Computed values

| formula | space group | case | functional | remark | result | observed |
|---|---|---|---|---|---|---|
| BaMnO3 | P6_3mc | structure optimized with r2SCAN+U | HSE06 | on the structure from r²SCAN+U, of the electrons alone, at long wavelengths | refractive index (RI) 2.13; optical birefringence 0.494 | - |
| NaCl-type NdN | - | single point on the r2SCAN geometry | HSE06 | 4f levels left out | calculated energy gap 0.52 eV | - |
| T1-Mo5Si3 | - | - | LAK | - | magnetic moment 0.00 μB/atom | - |
| rhombohedral TiF3 | R-3c | - | r2SCAN0 | - | calculated energy gap 3.88 eV | - |
| Li2EuGeS4 | I-42m | - | vdW-DF-cx | - | m_spin(Eu) 6.78 μB | - |
| NdScO3 | Pnma | - | r2SCANh | - | static dielectric constant 22.7 | static permittivity = 27 (polycrystal, 298 K) |
| MoOCl2 | C2/m | - | r2SCAN0 | - | volume 20.7 Å3/atom | - |
| bixbyite Lu2O3 | - | - | B3LYP | - | bulk elastic modulus 153 GPa | bulk modulus = 144 GPa (powder, equation of state) |